Simulation summary

BaY2NiO5 [Immm, #71] by r2SCAN => atomic volume 13.6 Å3/atom [measured: volume 13.65 Å³/atom (diffraction)]
Sc2HfS4 [Cmmm] by r2SCAN => atomic volume 19.7 Å3/atom
La7Ta3W4O30 [P-1, #2] by HSE06 => atomic volume 13.2 Å3/atom
Sb4Te3Se3 [Cm] by r2SCAN+rVV10 => atomic volume 30.1 Å3/atom
Ti2Si [I4/mcm] by r2SCAN => atomic volume 15.4 Å3/atom
In8BiAs7 [F-43m] by r2SCAN+rVV10 => atomic volume 29.2 Å3/atom
Ga6Se7 [P21/m, #11] by r2SCAN => atomic volume 24.2 Å3/atom
Mn7(PO4)6 [P-1, #2] by r2SCAN+U => atomic volume 11.6 Å3/atom
LiAlSi [F-43m, #216] by r2SCAN => atomic volume 17.3 Å3/atom [measured: volume 17.38 Å³/atom (diffraction)]
TaV2C [P-3m1, #164] by r2SCAN => atomic volume 12.8 Å3/atom
Sr2Al2O5 [Ima2, #46] by HSE06 => atomic volume 12.4 Å3/atom
ordered PbSe0.5S0.5 [R-3m, #166] by r2SCAN => atomic volume 28.1 Å3/atom